Computed values

With mBEEF, we obtain for B1 Co1 Rh2 Sc1 in P4/mmm (remark: doubtful: it includes the strain energy of another functional's geometry) a formation energy of -0.70 eV per atom. With r2SCAN, we obtain for Al1 Au5 in Pmmn a formation energy of -0.17 eV per atom. With r2SCAN, we obtain for Pt1 S2 Sn1 Te2 in Imm2 a formation energy of -0.33 eV per atom. Calculations on Co1 Fe6 Ni1 Pt2 in P4mm with r2SCAN yield a formation energy of -0.18 eV per atom. Calculations on Co3 Ge2 Nb1 in P4/mmm with LDA (remark: doubtful: it includes the strain energy of another functional's geometry) yield a formation energy of -0.22 eV per atom. With PBEsol, we obtain for Li2 O4 U1 in Cmmm a formation energy of -2.69 eV per atom. In the lab, Li2 O4 U1 (Pnma) shows a formation enthalpy of -1970 kJ/mol (298.15 K, solution calorimetry). With r²SCAN+D3(BJ), we obtain for V2Ti2S5Se3 in Pm (remark: doubtful: it includes the strain energy of another functional's geometry) a formation energy of -1.21 eV per atom. Calculations on Fr2PdF5 in P4/mmm with OFR2 (remark: doubtful: it includes the strain energy of another functional's geometry) yield a formation energy of -2.14 eV per atom.